First-principles data

Crystal & Space group & System & experiment & Functional & Result \\
\hline
Sc2In2AlN5 & R3m & ε_biax = +0.8% in the (0001) plane & - & PBEsol & lattice parameter a 3.188 Å; c lattice constant 38.53 Å; D_calc 6.118 g/cm^3; mean nearest-neighbor separation 2.223 Å; shortest Sc nearest-neighbour distance 2.225 Å; longest center-to-vertex distance in the Sc coordination polyhedron 2.252 Å \\
AlB3N4 & Pmm2 & P = 2 GPa & - & PBE+D3(BJ) & lattice parameter a 2.632 Å; unit-cell edge length b 6.309 Å; c lattice constant 4.696 Å; D_calc 2.458 g/cm^3; mean nearest-neighbor separation 1.496 Å; shortest B nearest-neighbour distance 1.363 Å \\
WC-type NbN & - & ε_biax = +3% in the (0001) plane & unstrained NbN (WC type, P-6m2): a = 2.95, c = 2.772 Å (N-deficient, NbN0.80-NbN0.90); unstrained NbN (cubic, Fm-3m): density = 8.47 g/cm³ (298 K) & PBEsol & lattice parameter a 3.022 Å; c lattice constant 2.827 Å; D_calc 7.939 g/cm^3; mean nearest-neighbor separation 2.246 Å; shortest Nb nearest-neighbour distance 2.246 Å; longest center-to-vertex distance in the Nb coordination polyhedron 2.246 Å \\
Au2In5 & I4/mmm & P = 8 GPa & - & PBE & lattice parameter a 3.246 Å; c lattice constant 28.25 Å; D_calc 10.80 g/cm^3; mean nearest-neighbor separation 3.015 Å; mean distance between the gold site and the 13 closest atoms 3.094 Å \\
Cs3RbCl4 & Cmmm & Cmmm order with 33% unlike pairs & - & PBE & lattice parameter a 8.319 Å; unit-cell edge length b 16.63 Å; c lattice constant 4.156 Å; D_calc 3.616 g/cm^3; mean nearest-neighbor separation 3.565 Å \\
Si2N2O & Cmc21 & ε_biax = -1.5% in the (001) plane & Si2N2O (Cmc21): a = 8.871, b = 5.491, c = 4.85 Å (diffraction, on the paper's own axes); unstrained Si2N2O (sinoite, Cmc21): density = 2.84 g/cm³ & PBEsol & lattice parameter a 8.797 Å; unit-cell edge length b 5.438 Å; c lattice constant 4.882 Å; D_calc 2.849 g/cm^3; mean nearest-neighbor separation 1.665 Å; shortest O nearest-neighbour distance 1.627 Å \\
CdZnSnO4 & Pmc21 & - & - & PBEsol & lattice parameter a 3.149 Å; unit-cell edge length b 5.312 Å; c lattice constant 9.981 Å; D_calc 7.171 g/cm^3; mean nearest-neighbor separation 2.067 Å \\
HfTaSe2Te2 & Cm & - & - & PBE+D3(BJ) & lattice parameter a 26.28 Å; unit-cell edge length b 3.618 Å; c lattice constant 6.422 Å; D_calc 8.662 g/cm^3; mean nearest-neighbor separation 2.684 Å; conventional-cell β 104.0 ° \\
Mo3ReS4Se4 & P-6m2 & ε_biax = -1% in the (0001) plane & - & PBE+D3(BJ) & lattice parameter a 3.196 Å; c lattice constant 24.63 Å; D_calc 6.996 g/cm^3; mean nearest-neighbor separation 2.446 Å; shortest S nearest-neighbour distance 2.390 Å; longest center-to-vertex distance in the S coordination polyhedron 2.402 Å \\
GeSiO4 & Cmmm & +2% uniaxial strain along [100] & - & PBE & lattice parameter a 6.249 Å; unit-cell edge length b 6.219 Å; c lattice constant 2.782 Å; D_calc 5.061 g/cm^3; mean nearest-neighbor separation 1.834 Å; shortest O nearest-neighbour distance 1.800 Å \\
GeBiSbTe4 & R3m & +1.6% strain applied along the [1-100] axis & - & rev-vdW-DF2 & lattice parameter a 4.368 Å; c lattice constant 39.90 Å; D_calc 6.979 g/cm^3; mean nearest-neighbor separation 3.015 Å; shortest Ge nearest-neighbour distance 2.897 Å; longest center-to-vertex distance in the Ge coordination polyhedron 3.095 Å \\
hcp Re & P63/mmc & - & a = 2.761, c = 4.458 Å (hcp, X-ray diffraction), density = 21.021 g/cm³ (initial density of shock-test sample) & PBEsol & lattice parameter a 2.751 Å; c lattice constant 4.444 Å; D_calc 21.24 g/cm^3; mean nearest-neighbor separation 2.731 Å \\
NbCrCN & P3m1 & +3% biaxial strain in the (11-20) plane & - & PBE & lattice parameter a 2.908 Å; c lattice constant 5.689 Å; D_calc 6.983 g/cm^3; mean nearest-neighbor separation 2.117 Å; shortest Cr nearest-neighbour distance 2.065 Å; longest center-to-vertex distance in the Cr coordination polyhedron 2.149 Å \\
TlSbVO4 & P4322 & - & - & PBE+U & lattice parameter a 6.868 Å; c lattice constant 9.706 Å \\
Pt3Ag & Cmmm & - & - & PBEsol & lattice parameter a 5.562 Å; unit-cell edge length b 7.989 Å; c lattice constant 2.747 Å; D_calc 18.86 g/cm^3; mean nearest-neighbor separation 2.747 Å; shortest Pt nearest-neighbour distance 2.747 Å \\
Pt6Au5Zn & P-6m2 & - & - & PBEsol & lattice parameter a 2.785 Å; c lattice constant 28.02 Å; D_calc 19.59 g/cm^3; mean nearest-neighbor separation 2.740 Å; shortest Pt nearest-neighbour distance 2.605 Å; longest center-to-vertex distance in the Pt coordination polyhedron 2.908 Å \\
ZrTe2 & - & 2D sheet & - & PBE & lattice parameter a 3.977 Å; mean nearest-neighbor separation 2.916 Å; z_max − z_min of the atomic positions 3.596 Å; shortest Zr nearest-neighbour distance 2.916 Å; longest center-to-vertex distance in the Zr coordination polyhedron 2.916 Å \\
Pb2AlNbO6 & P4/mmm & +1% biaxial strain in the (001) plane & - & PBE & lattice parameter a 4.024 Å; c lattice constant 7.826 Å; D_calc 8.259 g/cm^3; mean nearest-neighbor separation 2.109 Å; shortest Al nearest-neighbour distance 1.929 Å; longest center-to-vertex distance in the Al coordination polyhedron 2.012 Å \\
CdHgZn2S4 & P3m1 & ε_biax = +3% in the (0001) plane & - & r2SCAN & lattice parameter a 4.089 Å; c lattice constant 25.87 Å; D_calc 5.071 g/cm^3; mean nearest-neighbor separation 2.419 Å; shortest Cd nearest-neighbour distance 2.529 Å; longest center-to-vertex distance in the Cd coordination polyhedron 2.550 Å \\
BaAlSiH & P3m1 & ε_biax = +0.5% in the (0001) plane & unstrained BaAlSiH (P3m1): a = 4.309 Å (powder) & PBE & lattice parameter a 4.350 Å; c lattice constant 5.194 Å; D_calc 3.773 g/cm^3; mean nearest-neighbor separation 2.157 Å; shortest Si nearest-neighbour distance 2.545 Å; longest center-to-vertex distance in the Si coordination polyhedron 2.545 Å \\
ReTaAs3 & Cm & - & - & PBEsol & lattice parameter a 13.34 Å; unit-cell edge length b 3.279 Å; c lattice constant 9.598 Å; D_calc 11.36 g/cm^3; mean nearest-neighbor separation 2.526 Å; conventional-cell β 124.5 ° \\
Mg17La2 & P63/mmc & ε_biax = -1% in the (11-20) plane & unstrained Mg17La2 (hexagonal, P63/mmc): a = 10.36, c = 10.24 Å & PBE & lattice parameter a 10.29 Å; c lattice constant 10.05 Å; D_calc 2.470 g/cm^3; mean nearest-neighbor separation 3.031 Å; shortest La nearest-neighbour distance 3.517 Å; longest center-to-vertex distance in the La coordination polyhedron 4.000 Å \\
LiBeP & P4/nmm & ε_biax = +1.5% in the (001) plane & unstrained LiBeP (anti-PbFCl type, P4/nmm): density = 1.98 g/cm³; unstrained LiBeP (P4/nmm): a = 3.617, c = 6.032 Å (diffraction) & PBE & lattice parameter a 3.659 Å; c lattice constant 5.956 Å; D_calc 1.954 g/cm^3; mean nearest-neighbor separation 2.351 Å; shortest P nearest-neighbour distance 2.242 Å; longest center-to-vertex distance in the P coordination polyhedron 2.242 Å \\
CuIn3As2Se2 & P-4m2 & +1.5% strain applied along the [110] axis & - & PBEsol & lattice parameter a 4.243 Å; c lattice constant 11.63 Å; D_calc 5.678 g/cm^3; mean nearest-neighbor separation 2.544 Å; shortest Se nearest-neighbour distance 2.420 Å; longest center-to-vertex distance in the Se coordination polyhedron 2.641 Å \\